Formula; Symmetry; measured; Functional; K0 [GPa]
cadmium indium telluride Cd2In2Te5; P21, #4; -; r²SCAN+rVV10; 29
SnPbK2Br2Cl4; P21/m, #11; -; r²SCAN+rVV10; 25
calcium magnesium telluride CaMgTe2; I-42d, #122; -; r²SCAN+rVV10; 30
Y6Ni23 intermetallic; Fm-3m, #225; -; r²SCAN; 134
indium selenide In2Se3; R3m, #160; bulk modulus = 40 GPa (3-layer polytype, powder, synchrotron XRD in diamond anvil cell); r²SCAN; 26
Co7Ni intermetallic; P-6m2, #187; -; r²SCAN; 227
platinum rhodium selenide Pt3Rh4Se13; P-3, #147; -; r²SCAN+rVV10; 68
Cs7LaIr6O21; P63/mmc; -; GGA-PBEsol; 60